formula & symmetry & case & experiment & functional & remark & magnetic moment [μ_B/atom] \\
\hline
tetragonal vanadium nickel silicide (VNi$_{2}$Si$_{2}$) & I4/mmm & - & - & hybrid DFT (HSE06) & - & 0.22 \\
rhombohedral manganese lead oxide (MnPbO$_{3}$) & R$\bar{3}$ & - & - & mBEEF & - & 0.00 \\
TaFeNiAl & F-43m & - & - & mBEEF & - & 0.50 \\
L12 Pt$_{3}$Cr & Pm$\bar{3}$m & +1.5% biaxial strain in the (001) plane, other dimensions held & Pt3Cr (Pm-3m): net moment 0.63 μB/atom (from the magnetisation, on an annealed alloy) & BEEF-vdW & - & 0.72 \\
Hf2CrN3 & Immm & -1.5% biaxial strain in the (001) plane & - & AM05 & - & 0.37 \\
tetragonal intermetallic MnAu & P4/mmm & - & - & optB88-vdW & - & 0.00 \\
hexagonal intermetallic Mo$_{3}$Co$_{2}$Ni & P$\bar{6}$m2 & on the lattice of Mo3Ru2Ni & - & OFR2 & doubtful & 0.23 \\
alpha-AuO$_{2}$F$_{6}$ & - & at 4 GPa & - & SCAN+rVV10 & - & 0.11 \\